DFT results

r²SCAN run on AgBaP3O9(001) slab (No. 19), outermost layer O, subsurface O and BaO finished: displacement of surface oxygen atoms away from the middle of the slab = 0.05 Å
r²SCAN run on V5Se4 (No. 12), dilute-limit Ni incorporation (remark: it replaces V) finished: heat of solution ΔH_sol at the solubility limit = 1.65 eV, volume change ΔV = -3.8 Å³ per solute atom, magnetic moment m of the solute = 0.8 Bohr magnetons
r²SCAN run on Al8Ni2Ca(110) slab (No. 55), outermost layer 2 Al (out of 3 Al), subsurface Al and, on the other side, outermost layer Al, subsurface Al (out of 3 Al) and Al finished: average surface formation energy = 1.20 J/m2, mean tensile surface stress τ (in-plane average) = 1.7 N/m
r2SCAN+rVV10 run on GaSe0.896S0.104 (No. 194), random substitutional alloy finished: mean atomic volume = 24 Å³ per atom
HSE run on HgRbSbSe3(010) slab (No. 14), outermost layer half a layer of Sb, subsurface 2 Se, from the bulk band edges finished: VBM depth below vacuum = 5.8 eV
r2SCAN+U+rVV10 run on CrBr2Cl (No. 12) finished: layer exfoliation energy = 12.6 meV Å⁻², E_exf per atom = 53 meV/atom, exfoliation energy for a more favorable stacking order = 13.0 meV Å⁻², depth of the monolayer valence band maximum below the vacuum level = 7.24 eV, monolayer EA = 4.88 eV
RPA+ on HSE06's orbitals run on wurtzite zinc oxide, Zn vacancy hopping, q=-2 (remark: not checked against measurements) finished: single-hop diffusion barrier at the second-shortest hop distance of 3.24 Å = 1.07 eV
r²SCAN run on rutile GeO2 (P42/mnm), F on O's site next to N on O's site finished: association energy ((F_O–N_O) (q = +1) from F_O (q = +1) + N_O (q = 0), > 0 is attractive) = 0.17 eV, association energy ((F_O–N_O) (q = 0) from F_O (q = +1) + N_O (q = -1), > 0 is attractive) = 0.72 eV
r2SCAN with HSE06 band edges run on Mo10Ag6O33 (No. 2), Cd dopant on an Ag site, 2i site at (0.49, 0.45, 0.76) (remark: further charges may be stable) finished: no. of unpaired electrons for defect charge +1 = 0.00, no. of unpaired electrons for defect charge 0 = 1
r2SCAN+rVV10 run on Ti2TeS3 (Pm) finished: formation energy from the elements = -1.3 eV/atom
HSE run on arsenic telluride (No. 166) finished: calculated Eg (monolayer) = 0.95 eV
r2SCAN+rVV10 run on VCuAg2Te4(100) slab (No. 111), outermost layer half a layer of Ag, subsurface 2 Te, from the bulk band edges finished: electron affinity = 3.6 eV
r²SCAN run on alpha-quartz silica (No. 154), Hf-vacancy pair (Hf_Si–Vac_O) (remark: at or just beyond a band edge in HSE06) finished: (2-/-) level relative to the valence band maximum = 7.05 eV
r²SCAN run on CoNbAs (No. 62), dilute-limit Cu incorporation (remark: it replaces As; with a chemical potential of -1.25 eV for the replaced atom) finished: heat of solution ΔH_sol from the pure element = 0.51 eV
r2SCAN with HSE06 band edges run on Ti3SnO8 (Immm), Ti vacancy, site 2a at 0 0 0 (remark: further charges may be stable; By its imaginary polar vibration the perfect crystal would distort at 0 K, and these numbers are for the undistorted form) finished: (4-/+) level relative to the valence band maximum = 1.01 eV, (4-/+) level's depth below the conduction band minimum = 2.37 eV
HSE run on Ga1.5Al0.5O3 (No. 12), random substitutional alloy finished: calculated energy gap = 4.6 eV [experiment: Ga1.5Al0.5O3 (alloy, monoclinic beta, C2/m): band gap = 5.15 eV (film, XPS energy loss onset)]
r²SCAN run on monoclinic zirconia (No. 14), Ca-Nb pair (Ca_Zr–Nb_Zr) finished: (2-/-) level relative to the valence band maximum = 3.62 eV, (3-/2-) level relative to the valence band maximum = 4.11 eV
r²SCAN run on SnMnRu2(100) slab (No. 225), outermost layer half a layer of Ru, subsurface MnSn finished: displacement of surface ruthenium atoms away from the middle of the slab = -0.19 Å
r²SCAN run on Lu2CdS4 (Fd-3m), (100) surface, ending in half a plane of Cd over 2 S, from the bulk band edges finished: electron affinity = 4.5 eV
r2SCAN+rVV10 run on Al2CuAgTe4(101) slab (No. 82), outermost layer Ag, subsurface Te, from the bulk band edges finished: VBM depth below vacuum = 5.0 eV
r2SCAN with HSE06 band edges run on CaTi2O4-type magnesium aluminate, Mg-on-Al antisite, under the most favorable growth conditions for the defect (remark: further charges may be stable) finished: charge-state 0 formation energy (EF at the VB maximum) = 1.22 eV, charge-state -1 formation energy (EF at the VB maximum) = 2.69 eV
r²SCAN run on RhBiSe (No. 198), neutral Rh vacancy defect, Rh-rich finished: E_form = 2.5 eV
r²SCAN run on Sc11Si10(001) slab (No. 139), outermost layer half a layer of Sc, subsurface Sc4Si8 finished: E_vac − EF = 2.8 eV
r²SCAN run on Rh2NiLa2(110) slab (No. 64), outermost layer half a layer of Ni, subsurface LaRh finished: E_vac − EF = 2.9 eV
r2SCAN+rVV10 with HSE06 band edges run on ordered CdSe0.2S0.8 (No. 160), In dopant on a Cd site, 3a site at (0, 0, 0) finished: (0/+) level relative to the valence band maximum = 1.69 eV, (0/+) level's depth below the conduction band minimum = 0.02 eV
r2SCAN on a learned potential's paths run on Ga2Ca3O6 (No. 139), Ca vacancy hopping, ion charge: 2, path: the easiest finished: migration energy barrier = 0.49 eV
r²SCAN run on Al0.5Hf0.5B2 (P6/mmm), random alloy finished: avg. NN spacing (Al–B) = 2.45 Å, avg. NN spacing (Hf–B) = 2.48 Å
HSE run on 2H-tungsten diselenide, Cl-O pair (Cl_Se–O_Se) finished: spin magnetic moment in the +1 charge state = 0 Bohr magnetons, spin magnetic moment in the 0 charge state = 1 Bohr magnetons
r²SCAN run on ScMgPt2Ga4 (Amm2), (100) surface, ending in half a plane of MgPt over Ga finished: isotropic surface stress f (tensile positive) = 0.8 N/m
r2SCAN+rVV10 run on Cd3TeSe2(100) slab (No. 43), outermost layer Cd, subsurface CdTeSe2 finished: E_surf = 0.4 J/m2
r2SCAN+rVV10 run on ordered Mg0.5Zn0.5Se(100) slab (No. 26), outermost layer MgSe, subsurface ZnSe, from the bulk band edges finished: electron affinity = 3.5 eV
HSE run on CaB2C2 (No. 140), Gd dopant on a Ca site (remark: 4f levels left out) finished: (0/+) level relative to the valence band maximum = 0.97 eV, (0/+) level's depth below the conduction band minimum = 0.03 eV